Relaxed structures from a DFT study of Li on Ge's site in GeO2 (P3121)

They can include metastable forms and reference structures, such as a clean host or a free molecule. Learned potentials proposed many of the starting structures, and made any amorphous part.

A periodic cell (Ge23LiO48, charge -3), relaxed in r2SCAN with forces of up to 0.15 eV/Å left:
72
Lattice="-4.9875 -8.6387 0 -9.9751 0 0 0 0 -11.3487" pbc="T T T"
O -11.591 -8.54 -11.228
Ge -10.942 -2.153 -11.167
Ge -3.79 -6.15 -11.135
O -4.343 -4.448 -10.936
O -1.565 -0.523 -10.857
O -9.345 -4.854 -10.795
O -6.312 -2.595 -10.074
O -8.516 -7.324 -9.953
O -11.381 -3.309 -9.896
O -4.209 -7.113 -9.789
Ge -5.355 -3.985 -9.569
Li -13 -8.632 -9.452
Ge -2.485 0 -9.462
Ge -10.344 -4.646 -9.341
O -9.176 -1.508 -9.113
O -6.393 -5.321 -9.017
O -3.519 -1.32 -8.965
O -11.305 -6.033 -8.835
O -6.542 -8.117 -8.073
O -4.354 -3.784 -8.116
O -9.329 -4.181 -7.978
Ge -5.93 -6.491 -7.767
Ge -8.764 -2.482 -7.776
O -6.599 -0.089 -7.676
Ge -3.582 -2.323 -7.523
Ge -11.099 -7.08 -7.384
O -7.058 -2.695 -7.261
O -9.353 -7.046 -7.051
O -4.323 -6.731 -7.101
O -2.007 -2.784 -6.903
O -6.838 -5.948 -6.3
O -4.506 -1.5 -6.279
O -9.393 -1.968 -6.16
Ge -6.286 -1.566 -6.14
O -11.84 -6.138 -6.037
Ge -8.474 -6.266 -5.748
Ge -3.577 -6.173 -5.609
Ge -11.006 -2.196 -5.542
O -4.112 -4.55 -5.197
O -6.899 -0.224 -5.17
O -9.273 -4.851 -5.075
O -1.557 -0.561 -5.123
O -6.277 -2.737 -4.621
O -13.941 -7.265 -4.254
O -8.566 -7.345 -4.346
O -11.253 -3.259 -4.15
Ge -5.279 -4 -3.965
Ge -7.931 0 -3.781
Ge -2.555 -0.004 -3.789
Ge -10.259 -4.646 -3.606
O -6.266 -5.392 -3.425
O -8.953 -1.374 -3.31
O -3.573 -1.31 -3.241
O -11.263 -5.902 -2.944
O -4.308 -3.793 -2.486
O -11.899 -8.412 -2.384
O -6.558 -8.081 -2.446
O -9.099 -4.089 -2.37
Ge -6.027 -6.449 -2.027
Ge -8.568 -2.466 -1.954
Ge -3.504 -2.376 -1.829
O -6.859 -2.498 -1.518
Ge -11.28 -7.067 -1.423
O -4.417 -6.68 -1.397
O -9.5 -7.136 -1.286
O -1.871 -2.708 -1.275
O -7.002 -5.855 -0.666
O -9.328 -1.916 -0.465
O -4.373 -1.578 -0.531
O -12.06 -5.942 -0.302
Ge -6.116 -1.549 -0.177
Ge -8.575 -6.315 -0.042

A periodic cell (Ge23LiO48, charge -1), relaxed in r2SCAN with forces of up to 0.48 eV/Å left:
72
Lattice="-4.9875 -8.6387 0 -9.9751 0 0 0 0 -11.3487" pbc="T T T"
Ge -8.573 -6.247 -11.298
O -4.269 -4.232 -11.162
Ge -6.331 -2.183 -11.083
O -9.167 -4.659 -10.842
O -1.843 -0.376 -10.845
O -7.286 -0.849 -10.219
O -8.81 -7.315 -9.909
O -4.127 -6.39 -9.908
O -11.206 -2.973 -9.94
O -6.269 -3.325 -9.786
Ge -5.051 -4.678 -9.534
O -8.427 -1.337 -9.452
Ge -10.145 -4.283 -9.403
Ge -2.804 -0.022 -9.405
Li -13.28 -7.899 -9.028
O -3.834 -1.373 -8.951
O -11.115 -5.628 -8.879
O -6.407 -5.625 -8.801
O -4.076 -4.11 -8.135
O -9.089 -3.751 -8.101
O -6.696 -8.35 -8.049
O -11.875 -8.239 -7.878
Ge -8.316 -2.193 -7.803
Ge -3.566 -2.518 -7.623
Ge -11.053 -6.8 -7.521
Ge -6.107 -6.764 -7.513
O -1.853 -2.638 -7.201
O -9.335 -6.97 -7.05
O -4.397 -6.986 -7.118
O -6.762 -2.544 -7.097
O -9.34 -1.457 -6.515
O -11.843 -5.921 -6.145
O -4.278 -1.844 -6.137
O -6.835 -6.182 -6.018
Ge -10.945 -1.891 -5.875
Ge -13.503 -6.301 -5.727
Ge -5.971 -1.901 -5.661
Ge -8.535 -6.363 -5.612
O -9.098 -4.759 -5.156
O -4.25 -4.779 -5.188
O -1.709 -0.432 -5.194
O -6.484 -0.336 -5.052
O -11.101 -2.947 -4.453
O -13.71 -7.393 -4.343
O -6.287 -3.019 -4.324
O -8.758 -7.428 -4.222
Ge -10.223 -4.348 -3.875
Ge -5.291 -4.379 -3.829
Ge -2.717 -0.134 -3.764
Ge -7.642 -0.012 -3.758
O -11.268 -5.675 -3.355
O -8.637 -1.411 -3.368
O -6.378 -5.66 -3.289
O -3.85 -1.35 -3.192
O -6.659 -8.337 -2.394
O -9.364 -3.96 -2.38
O -4.34 -3.952 -2.402
O -11.762 -8.229 -2.276
Ge -11.063 -6.655 -1.893
Ge -6.108 -6.736 -1.911
Ge -8.675 -2.414 -1.911
Ge -3.89 -2.378 -1.732
O -4.398 -6.813 -1.483
O -9.403 -6.907 -1.37
O -2.204 -2.643 -1.288
O -7.101 -2.769 -1.226
O -9.614 -1.59 -0.678
O -6.892 -6.09 -0.461
O -11.891 -5.929 -0.512
O -4.835 -1.532 -0.473
Ge -3.646 -5.864 -0.18
Ge -1.223 -1.938 -0.014

A periodic cell (Ge23LiO48, charge +1), relaxed in r2SCAN with forces of up to 0.33 eV/Å left:
72
Lattice="-4.9875 -8.6387 0 -9.9751 0 0 0 0 -11.3487" pbc="T T T"
O -4.509 -4.346 -11.218
O -9.154 -4.684 -10.878
O -1.671 -0.371 -10.931
O -8.798 -7.389 -9.989
O -11.194 -2.952 -10.006
O -6.173 -3.16 -9.861
O -4.206 -6.306 -9.826
Ge -10.168 -4.286 -9.498
Ge -2.729 -0.068 -9.538
Ge -5.155 -4.664 -9.403
O -3.736 -1.429 -9.075
O -11.193 -5.647 -9.034
O -7.071 -0.52 -9.041
O -8.353 -1.099 -8.948
Li -13.844 -7.75 -8.655
O -6.552 -5.526 -8.735
O -6.687 -8.316 -8.147
O -4.057 -4.101 -8.132
O -9.172 -3.848 -8.114
O -12.097 -8.187 -7.87
Ge -3.552 -2.485 -7.666
Ge -11.085 -6.692 -7.635
Ge -8.449 -2.355 -7.564
Ge -6.305 -6.727 -7.479
O -1.868 -2.643 -7.156
O -9.432 -6.959 -7.11
O -4.586 -6.964 -7.074
O -6.828 -2.656 -7.021
O -4.336 -1.742 -6.26
O -9.388 -1.583 -6.286
O -11.969 -6.087 -6.241
O -7.024 -6.108 -6.01
Ge -1.084 -1.877 -5.778
Ge -13.625 -6.338 -5.7
Ge -5.974 -1.93 -5.654
Ge -8.734 -6.249 -5.634
O -1.726 -0.292 -5.321
O -4.236 -4.76 -5.212
O -9.367 -4.665 -5.239
O -6.585 -0.36 -5.144
O -13.77 -7.428 -4.323
O -8.885 -7.33 -4.253
O -6.197 -2.984 -4.26
O -11.242 -2.851 -4.308
Ge -7.721 -8.607 -3.906
Ge -5.198 -4.347 -3.795
Ge -10.296 -4.241 -3.791
Ge -7.66 -0.037 -3.775
O -3.719 -1.355 -3.459
O -11.354 -5.568 -3.305
O -6.283 -5.626 -3.272
O -8.593 -1.446 -3.289
O -6.742 -8.293 -2.464
O -9.246 -3.993 -2.398
O -4.122 -3.942 -2.448
O -11.758 -8.208 -2.328
Ge -3.472 -2.343 -2.037
Ge -6.128 -6.743 -1.921
Ge -11.135 -6.622 -1.903
Ge -8.469 -2.5 -1.88
O -1.825 -2.614 -1.485
O -9.472 -6.895 -1.407
O -4.442 -6.933 -1.427
O -6.834 -2.982 -1.426
O -4.443 -1.702 -0.68
O -6.915 -6.092 -0.479
O -11.973 -5.938 -0.482
O -9.275 -1.74 -0.501
Ge -5.64 -2.883 -0.155
Ge -3.715 -5.978 -0.145
Ge -10.977 -1.923 -0.081
Ge -8.603 -6.283 -0.005

A periodic cell (Ge23LiO48, charge +3), relaxed in r2SCAN with forces of up to 0.32 eV/Å left:
72
Lattice="-4.9875 -8.6387 0 -9.9751 0 0 0 0 -11.3487" pbc="T T T"
Ge -11.083 -1.977 -11.267
Ge -6.21 -1.913 -11.264
O -9.268 -4.695 -10.862
O -4.093 -4.528 -10.78
O -1.763 -0.4 -10.844
O -6.829 -0.31 -10.823
Li -10.785 -7.536 -10.193
O -8.845 -7.363 -10.017
O -6.384 -3.023 -9.907
O -11.206 -2.972 -9.802
Ge -5.295 -4.336 -9.484
Ge -2.808 -0.059 -9.466
Ge -10.253 -4.393 -9.436
O -13.613 -7.971 -9.335
O -7.797 -0.194 -9.171
O -11.227 -5.863 -9.102
O -6.207 -5.799 -9.122
O -3.868 -1.384 -9.012
O -11.527 -8.458 -8.228
O -6.854 -8.295 -8.032
O -9.193 -4.26 -8.034
O -4.372 -4 -8.022
Ge -11.228 -6.772 -7.567
Ge -6.168 -6.73 -7.622
Ge -3.728 -2.422 -7.588
O -2.071 -2.691 -7.06
O -9.589 -7.082 -7.009
O -4.548 -6.987 -7.001
Ge -8.717 -3.328 -6.655
O -7.02 -2.965 -6.723
O -12.056 -5.981 -6.263
O -7.065 -5.954 -6.299
O -9.56 -1.875 -6.175
O -4.527 -1.668 -6.203
Ge -8.656 -6.372 -5.714
Ge -1.291 -1.921 -5.695
Ge -3.714 -6.245 -5.645
Ge -6.12 -1.966 -5.557
O -9.193 -4.609 -5.323
O -6.849 -0.401 -5.224
O -1.844 -0.327 -5.216
O -4.234 -4.649 -5.091
O -11.371 -2.967 -4.258
O -13.791 -7.269 -4.216
O -8.789 -7.251 -4.204
O -6.157 -2.869 -4.021
Ge -10.253 -4.226 -3.813
Ge -7.79 -0.005 -3.778
Ge -2.801 -0.014 -3.768
Ge -5.267 -4.336 -3.712
O -11.117 -5.723 -3.555
O -6.348 -5.646 -3.306
O -3.799 -1.392 -3.281
O -8.807 -1.347 -3.27
O -11.712 -8.253 -2.422
O -6.774 -8.325 -2.361
O -9.198 -3.965 -2.445
O -4.184 -4.031 -2.194
Ge -11.044 -6.673 -2.061
Ge -6.175 -6.743 -1.923
Ge -8.597 -2.396 -1.863
Ge -3.632 -2.276 -1.774
O -4.477 -6.797 -1.441
O -9.481 -6.987 -1.335
O -6.94 -2.652 -1.346
O -2.011 -2.704 -1.267
Ge -3.673 -5.347 -0.891
O -11.944 -5.746 -0.826
O -6.927 -5.979 -0.525
O -9.427 -1.771 -0.44
O -4.53 -1.626 -0.434
Ge -8.574 -6.223 -0.02

A periodic cell (Ge23LiO48, charge -2, atomic moments summing to 0.8 μB), relaxed in r2SCAN with forces of up to 0.23 eV/Å left:
72
Lattice="-4.9875 -8.6387 0 -9.9751 0 0 0 0 -11.3487" pbc="T T T"
Ge -11.029 -1.996 -11.299
Ge -3.705 -6.258 -11.229
O -6.626 -0.055 -11.105
O -4.297 -4.594 -10.927
O -1.672 -0.401 -10.87
O -9.286 -4.731 -10.834
O -6.293 -2.777 -10.014
O -8.691 -7.307 -9.937
O -11.321 -3.083 -9.938
O -13.988 -7.217 -9.836
Ge -5.306 -4.148 -9.55
Li -12.705 -8.595 -9.543
Ge -7.628 -8.618 -9.459
Ge -10.27 -4.403 -9.392
O -6.373 -5.452 -8.985
O -8.956 -1.361 -9.038
O -11.308 -5.723 -8.902
O -3.673 -1.302 -8.95
O -6.646 -8.173 -8.07
O -4.294 -3.882 -8.11
O -11.684 -8.448 -7.994
O -9.236 -3.993 -8.026
Ge -6.041 -6.57 -7.659
Ge -8.629 -2.348 -7.667
Ge -11.116 -6.889 -7.56
Ge -3.595 -2.372 -7.557
O -9.383 -6.93 -7.125
O -4.387 -6.794 -7.124
O -6.975 -2.701 -7.106
O -1.953 -2.697 -7.012
O -6.886 -6.002 -6.195
O -4.469 -1.669 -6.191
O -11.85 -6.091 -6.121
O -9.388 -1.781 -6.142
Ge -6.158 -1.935 -5.766
Ge -8.564 -6.263 -5.726
Ge -13.541 -6.231 -5.68
Ge -11.04 -2.038 -5.628
O -4.156 -4.65 -5.168
O -1.705 -0.46 -5.171
O -6.797 -0.399 -5.203
O -9.219 -4.746 -5.123
O -13.841 -7.338 -4.326
O -8.738 -7.349 -4.331
O -6.277 -2.984 -4.33
O -11.255 -3.096 -4.229
Ge -5.22 -4.284 -3.804
Ge -7.81 -0.026 -3.818
Ge -2.73 -0.035 -3.801
Ge -10.223 -4.436 -3.702
O -6.257 -5.63 -3.332
O -3.752 -1.369 -3.288
O -8.85 -1.346 -3.279
O -11.265 -5.733 -3.167
O -11.757 -8.325 -2.448
O -6.73 -8.251 -2.399
O -9.146 -4.002 -2.365
O -4.208 -3.95 -2.402
Ge -6.088 -6.682 -1.919
Ge -8.542 -2.413 -1.892
Ge -3.563 -2.407 -1.856
Ge -11.195 -6.822 -1.728
O -9.479 -7.005 -1.358
O -4.435 -6.9 -1.395
O -6.855 -2.558 -1.436
O -1.876 -2.627 -1.396
O -6.971 -5.984 -0.556
O -12.024 -5.94 -0.462
O -9.366 -1.787 -0.465
O -4.363 -1.7 -0.474
Ge -6.104 -1.655 -0.06
Ge -8.62 -6.269 -0.007

A periodic cell (Ge23LiO48, charge +2, atomic moments summing to 0.8 μB), relaxed in r2SCAN with forces of up to 0.28 eV/Å left:
72
Lattice="-4.9875 -8.6387 0 -9.9751 0 0 0 0 -11.3487" pbc="T T T"
Ge -11.018 -1.999 -11.284
O -6.655 -0.158 -11.127
O -9.311 -4.735 -10.861
O -1.721 -0.426 -10.861
O -4.086 -4.614 -10.75
O -8.851 -7.401 -10.005
O -6.352 -2.921 -10.001
Li -10.828 -7.822 -9.895
O -11.178 -2.969 -9.805
Ge -5.335 -4.254 -9.532
Ge -2.759 -0.06 -9.484
O -13.842 -7.746 -9.428
Ge -10.27 -4.42 -9.42
O -6.276 -5.691 -9.103
O -8.174 -0.042 -9.079
O -11.263 -5.84 -9.037
O -3.841 -1.345 -8.982
O -11.711 -8.38 -8.129
O -6.787 -8.257 -8.072
O -4.407 -3.958 -8.05
O -9.166 -4.261 -8.047
Ge -6.157 -6.67 -7.643
Ge -3.731 -2.41 -7.585
Ge -11.29 -6.765 -7.506
O -9.622 -7.073 -6.993
O -4.536 -6.898 -7.012
O -2.078 -2.708 -7.05
O -7.005 -3.015 -6.707
Ge -8.707 -3.358 -6.649
O -7.068 -5.98 -6.282
O -12.053 -5.906 -6.19
O -9.553 -1.91 -6.164
O -4.527 -1.664 -6.193
Ge -8.666 -6.39 -5.714
Ge -1.28 -1.963 -5.68
Ge -3.724 -6.195 -5.624
Ge -6.128 -1.969 -5.567
O -9.189 -4.629 -5.311
O -6.901 -0.42 -5.279
O -1.823 -0.362 -5.215
O -4.278 -4.618 -5.061
O -11.36 -3.014 -4.252
O -13.827 -7.27 -4.234
O -8.791 -7.296 -4.22
O -6.165 -2.843 -4.014
Ge -10.232 -4.256 -3.772
Ge -7.815 -0.008 -3.822
Ge -2.793 -0.043 -3.776
Ge -5.29 -4.311 -3.664
O -11.096 -5.742 -3.501
O -6.382 -5.615 -3.267
O -3.747 -1.452 -3.294
O -8.819 -1.341 -3.267
O -11.657 -8.291 -2.539
O -9.13 -3.959 -2.456
O -6.766 -8.328 -2.379
O -4.143 -4.072 -2.195
Ge -11.045 -6.745 -2.022
Ge -6.213 -6.74 -1.904
Ge -8.517 -2.391 -1.867
Ge -3.54 -2.333 -1.783
O -4.505 -6.821 -1.457
O -9.417 -6.972 -1.417
O -6.858 -2.667 -1.392
O -1.894 -2.729 -1.319
Ge -3.676 -5.401 -0.873
O -11.949 -5.775 -0.833
O -6.953 -6.03 -0.477
O -9.359 -1.786 -0.438
O -4.388 -1.754 -0.406
Ge -8.622 -6.266 -0.011
Ge -6.152 -1.757 -0.008

A periodic cell (Ge23LiO48, charge +3), relaxed in r2SCAN with forces of up to 0.40 eV/Å left:
72
Lattice="-4.9875 -8.6387 0 -9.9751 0 0 0 0 -11.3487" pbc="T T T"
Ge -8.706 -6.272 -11.326
Ge -11.031 -1.923 -11.317
O -9.376 -4.718 -10.882
O -1.697 -0.335 -10.893
O -4.074 -4.462 -10.796
O -6.791 -0.402 -10.826
O -8.836 -7.41 -9.953
O -6.398 -3.06 -9.955
O -11.132 -2.825 -9.801
O -7.928 -0.569 -9.795
Ge -5.284 -4.348 -9.504
Li -5.36 -0.006 -9.472
Ge -2.651 -0.004 -9.458
Ge -10.274 -4.31 -9.423
O -12.917 -8.12 -9.089
O -6.133 -5.837 -9.125
O -11.376 -5.611 -8.975
O -3.848 -1.239 -8.97
O -11.753 -8.267 -8.085
O -9.073 -4.188 -8.125
O -6.694 -8.312 -8.017
O -4.397 -3.931 -8.041
Ge -6.04 -6.727 -7.601
Ge -3.724 -2.378 -7.599
Ge -11.236 -6.611 -7.536
O -9.574 -7.026 -7.08
O -2.063 -2.658 -7.104
O -4.398 -6.89 -7.025
Ge -8.681 -3.294 -6.699
O -6.987 -2.92 -6.729
O -6.991 -5.976 -6.301
O -9.552 -1.867 -6.204
O -4.518 -1.614 -6.218
O -11.971 -5.867 -6.135
Ge -8.611 -6.372 -5.771
Ge -1.277 -1.937 -5.711
Ge -3.645 -6.19 -5.595
Ge -6.102 -1.926 -5.546
O -9.178 -4.63 -5.377
O -6.809 -0.357 -5.198
O -1.806 -0.343 -5.208
O -4.266 -4.626 -5.063
O -8.772 -7.259 -4.267
O -11.389 -3.041 -4.324
O -13.805 -7.257 -4.204
O -6.173 -2.85 -4.028
Ge -10.292 -4.326 -3.893
Ge -7.809 -0.003 -3.784
Ge -2.79 -0.004 -3.783
Ge -5.303 -4.323 -3.687
O -11.146 -5.811 -3.559
O -8.817 -1.389 -3.367
O -6.389 -5.615 -3.251
O -3.794 -1.381 -3.301
O -9.262 -4.022 -2.511
O -11.802 -8.286 -2.366
O -6.79 -8.307 -2.36
O -4.195 -4.013 -2.198
Ge -11.083 -6.72 -2.032
Ge -8.637 -2.46 -1.979
Ge -6.255 -6.715 -1.861
Ge -3.632 -2.271 -1.799
O -9.504 -7.043 -1.353
O -4.555 -6.783 -1.363
O -6.986 -2.784 -1.446
O -2.01 -2.662 -1.273
O -11.965 -5.71 -0.859
Ge -3.688 -5.351 -0.879
O -7.045 -5.992 -0.47
O -9.388 -1.768 -0.544
O -4.598 -1.625 -0.489
Ge -6.26 -2.049 -0.036

A periodic cell (Ge23LiO48, charge +2, atomic moments summing to 0.8 μB), relaxed in r2SCAN with forces of up to 0.56 eV/Å left:
72
Lattice="-4.9875 -8.6387 0 -9.9751 0 0 0 0 -11.3487" pbc="T T T"
Ge -11.103 -1.992 -11.303
O -6.74 -0.348 -10.95
O -9.25 -4.738 -10.866
O -1.697 -0.402 -10.791
O -4.086 -4.806 -10.699
O -8.151 -0.199 -10.517
O -13.222 -7.585 -9.984
O -8.855 -7.413 -10.041
O -6.345 -3.11 -9.973
Li -10.826 -7.653 -9.869
O -11.238 -2.998 -9.851
Ge -10.244 -4.386 -9.449
Ge -5.289 -4.418 -9.449
Ge -2.782 -0.061 -9.445
O -11.246 -5.765 -8.987
O -6.256 -5.827 -9.042
O -3.885 -1.361 -9.004
O -11.708 -8.257 -8.189
O -9.113 -4.128 -8.12
O -6.862 -8.309 -7.978
O -4.401 -3.982 -7.992
Ge -3.768 -2.399 -7.576
Ge -6.142 -6.761 -7.548
Ge -11.246 -6.721 -7.456
O -2.103 -2.624 -7.051
O -9.551 -6.975 -6.998
O -4.484 -6.939 -7.007
O -7.07 -2.864 -6.783
Ge -8.762 -3.237 -6.688
O -7.007 -5.952 -6.221
O -4.574 -1.624 -6.209
O -12.031 -5.884 -6.134
O -9.614 -1.817 -6.143
Ge -8.631 -6.305 -5.681
Ge -1.348 -1.867 -5.662
Ge -3.725 -6.169 -5.609
Ge -6.176 -1.915 -5.572
O -9.244 -4.567 -5.343
O -6.87 -0.331 -5.238
O -1.873 -0.274 -5.159
O -4.349 -4.595 -5.14
O -11.444 -2.975 -4.274
O -13.825 -7.223 -4.195
O -8.802 -7.178 -4.174
O -6.311 -2.878 -4.096
Ge -12.791 -8.584 -3.78
Ge -10.33 -4.24 -3.832
Ge -7.786 -8.555 -3.682
Ge -5.296 -4.259 -3.686
O -11.224 -5.679 -3.408
O -8.835 -1.283 -3.277
O -6.276 -5.649 -3.233
O -3.83 -1.264 -3.228
O -9.207 -3.962 -2.526
O -11.681 -8.265 -2.442
O -6.706 -8.263 -2.327
O -4.265 -3.93 -2.292
Ge -10.983 -6.72 -1.994
Ge -8.624 -2.404 -1.934
Ge -6.044 -6.706 -1.841
Ge -3.652 -2.343 -1.837
O -9.325 -6.957 -1.458
O -6.97 -2.705 -1.421
O -4.385 -7.027 -1.313
O -1.992 -2.645 -1.344
O -11.773 -6.071 -0.531
O -9.436 -1.878 -0.473
O -6.857 -6.012 -0.43
O -4.514 -1.679 -0.434
Ge -13.438 -6.29 -0.019
Ge -8.543 -6.259 -0.028
Ge -6.18 -2.046 -0.005

A periodic cell (Ge23LiO48, charge +1), relaxed in r2SCAN with forces of up to 0.28 eV/Å left:
72
Lattice="-4.9875 -8.6387 0 -9.9751 0 0 0 0 -11.3487" pbc="T T T"
O -4.49 -4.377 -11.21
O -9.162 -4.72 -10.851
O -1.614 -0.406 -10.91
O -8.792 -7.427 -9.991
O -11.235 -3.021 -10.016
O -4.249 -6.379 -9.832
O -6.143 -3.176 -9.846
Ge -10.189 -4.328 -9.472
Ge -2.712 -0.093 -9.549
Ge -5.143 -4.698 -9.403
O -3.695 -1.459 -9.072
O -7.116 -0.444 -9.142
O -11.204 -5.702 -9.028
Li -14.477 -8.004 -8.879
O -6.556 -5.499 -8.677
O -8.404 -0.884 -8.648
O -6.568 -8.287 -8.241
O -4.022 -4.142 -8.145
O -9.174 -3.822 -8.126
O -11.318 -8.605 -8.04
Ge -11.056 -6.825 -7.687
Ge -3.531 -2.526 -7.669
Ge -8.449 -2.353 -7.513
Ge -6.32 -6.716 -7.43
O -1.845 -2.66 -7.154
O -4.594 -7.016 -7.094
O -9.386 -6.922 -7.116
O -6.835 -2.745 -7
O -11.961 -6.242 -6.292
O -4.317 -1.798 -6.259
O -9.385 -1.647 -6.192
O -7.024 -6.144 -5.943
Ge -13.615 -6.415 -5.727
Ge -5.959 -1.985 -5.664
Ge -11.071 -1.916 -5.743
Ge -8.754 -6.246 -5.607
O -1.754 -0.323 -5.329
O -4.219 -4.831 -5.234
O -9.371 -4.662 -5.202
O -6.614 -0.425 -5.169
O -13.773 -7.486 -4.333
O -6.154 -3.023 -4.256
O -11.286 -2.889 -4.276
O -8.92 -7.353 -4.247
Ge -7.745 -8.624 -3.913
Ge -5.166 -4.4 -3.81
Ge -10.308 -4.256 -3.751
Ge -7.666 -0.097 -3.783
O -3.736 -1.377 -3.464
O -11.354 -5.605 -3.297
O -6.278 -5.645 -3.26
O -8.598 -1.495 -3.263
O -6.763 -8.318 -2.471
O -4.08 -3.989 -2.468
O -9.254 -4.022 -2.358
O -11.757 -8.257 -2.34
Ge -3.46 -2.379 -2.059
Ge -6.137 -6.774 -1.92
Ge -11.143 -6.671 -1.902
Ge -8.455 -2.536 -1.846
O -1.808 -2.634 -1.503
O -4.454 -6.976 -1.42
O -9.48 -6.936 -1.4
O -6.812 -2.997 -1.41
O -4.415 -1.732 -0.688
O -6.925 -6.128 -0.474
O -11.986 -5.996 -0.479
O -9.263 -1.792 -0.455
Ge -3.728 -6.019 -0.135
Ge -5.616 -2.897 -0.137
Ge -10.976 -1.98 -0.075
Ge -8.615 -6.309 -0.003

A periodic cell (Ge23LiO48, atomic moments summing to 0.9 μB), relaxed in r2SCAN with forces of up to 0.28 eV/Å left:
72
Lattice="-4.9875 -8.6387 0 -9.9751 0 0 0 0 -11.3487" pbc="T T T"
Ge -8.588 -6.278 -11.313
O -4.497 -4.331 -11.208
O -1.673 -0.395 -10.886
O -9.145 -4.692 -10.818
O -8.787 -7.411 -9.978
O -11.216 -3.02 -9.993
O -4.163 -6.33 -9.833
O -6.195 -3.223 -9.824
O -7.657 -0.74 -9.755
Ge -2.734 -0.086 -9.499
Ge -5.136 -4.71 -9.405
Ge -10.18 -4.336 -9.424
O -3.732 -1.473 -9.087
O -8.773 -1.166 -9.056
O -11.18 -5.683 -8.961
Li -13.547 -7.813 -8.731
O -6.515 -5.612 -8.74
O -6.738 -8.366 -8.069
O -4.079 -4.118 -8.108
O -9.167 -3.867 -8.061
O -11.946 -8.25 -7.89
Ge -3.569 -2.501 -7.655
Ge -11.105 -6.797 -7.568
Ge -8.48 -2.309 -7.633
Ge -6.237 -6.787 -7.454
O -4.51 -6.987 -7.094
O -9.392 -6.907 -7.081
O -1.886 -2.652 -7.138
O -6.853 -2.601 -7.08
O -4.348 -1.739 -6.259
O -9.387 -1.573 -6.298
O -11.903 -5.96 -6.185
O -6.946 -6.124 -5.993
Ge -11.047 -1.876 -5.784
Ge -13.555 -6.317 -5.726
Ge -6.012 -1.881 -5.705
Ge -8.67 -6.218 -5.638
O -1.71 -0.298 -5.294
O -4.266 -4.766 -5.24
O -9.249 -4.625 -5.189
O -6.555 -0.322 -5.102
O -13.75 -7.396 -4.329
O -6.211 -2.958 -4.314
O -11.215 -2.853 -4.311
O -8.833 -7.285 -4.235
Ge -7.702 -8.586 -3.887
Ge -5.217 -4.32 -3.836
Ge -10.26 -4.237 -3.797
Ge -7.655 -0.005 -3.757
O -3.723 -1.31 -3.421
O -11.312 -5.567 -3.307
O -6.31 -5.571 -3.25
O -8.586 -1.418 -3.271
O -6.708 -8.265 -2.455
O -4.137 -3.916 -2.483
O -9.256 -3.97 -2.37
O -11.76 -8.179 -2.3
Ge -3.502 -2.328 -2.017
Ge -6.118 -6.703 -1.917
Ge -11.103 -6.601 -1.891
Ge -8.48 -2.476 -1.862
O -9.446 -6.886 -1.382
O -4.425 -6.878 -1.442
O -6.845 -2.941 -1.391
O -1.863 -2.608 -1.45
O -4.481 -1.685 -0.66
O -6.903 -6.083 -0.459
O -11.951 -5.889 -0.493
O -9.316 -1.728 -0.505
Ge -3.69 -5.954 -0.139
Ge -5.668 -2.862 -0.097
Ge -10.996 -1.956 -0.033

A periodic cell (Ge23LiO48, charge -2, atomic moments summing to 0.8 μB), relaxed in r2SCAN with forces of up to 0.12 eV/Å left:
72
Lattice="-4.9875 -8.6387 0 -9.9751 0 0 0 0 -11.3487" pbc="T T T"
Ge -11.034 -2.015 -11.261
Ge -6.131 -1.728 -11.317
Ge -3.674 -6.255 -11.228
O -4.278 -4.588 -10.933
O -6.707 -0.158 -10.882
O -9.251 -4.718 -10.807
O -1.696 -0.428 -10.843
O -8.716 -7.327 -9.96
O -6.306 -2.878 -9.966
O -11.352 -3.143 -9.941
O -14.017 -7.179 -9.847
Ge -5.276 -4.226 -9.529
Ge -2.683 -0.003 -9.451
Ge -10.268 -4.427 -9.375
Li -7.953 -0.007 -9.445
O -6.362 -5.506 -8.96
O -9.046 -1.459 -9.048
O -11.29 -5.783 -8.945
O -3.728 -1.32 -8.95
O -6.696 -8.214 -8.051
O -4.268 -3.925 -8.091
O -11.695 -8.494 -8
O -9.282 -4.056 -7.965
Ge -8.679 -2.39 -7.67
Ge -11.125 -6.917 -7.58
Ge -6.056 -6.629 -7.634
Ge -3.621 -2.386 -7.553
O -9.406 -6.98 -7.1
O -4.417 -6.888 -7.07
O -7.014 -2.702 -7.089
O -1.969 -2.659 -7.013
O -11.876 -6.098 -6.163
O -6.905 -6.019 -6.192
O -4.491 -1.686 -6.184
O -9.399 -1.779 -6.132
Ge -6.192 -1.909 -5.766
Ge -8.585 -6.263 -5.729
Ge -13.555 -6.235 -5.671
Ge -11.06 -1.984 -5.637
O -9.214 -4.721 -5.153
O -4.179 -4.649 -5.182
O -1.725 -0.413 -5.157
O -6.773 -0.35 -5.183
O -13.801 -7.297 -4.27
O -8.75 -7.31 -4.302
O -6.289 -2.946 -4.318
O -11.261 -3.042 -4.233
Ge -12.765 -8.633 -3.775
Ge -7.721 -8.63 -3.772
Ge -5.225 -4.246 -3.81
Ge -10.213 -4.375 -3.745
O -6.261 -5.585 -3.315
O -8.811 -1.33 -3.277
O -11.271 -5.68 -3.237
O -3.755 -1.315 -3.242
O -11.754 -8.279 -2.372
O -6.707 -8.21 -2.392
O -9.164 -3.98 -2.375
O -4.221 -3.905 -2.404
Ge -6.059 -6.643 -1.91
Ge -8.559 -2.397 -1.881
Ge -11.164 -6.721 -1.795
Ge -3.588 -2.368 -1.82
O -9.462 -6.946 -1.378
O -4.4 -6.863 -1.415
O -1.911 -2.622 -1.355
O -6.878 -2.534 -1.397
O -6.946 -5.972 -0.533
O -11.983 -5.945 -0.46
O -9.396 -1.758 -0.476
O -4.412 -1.657 -0.448
Ge -8.599 -6.254 -0.002
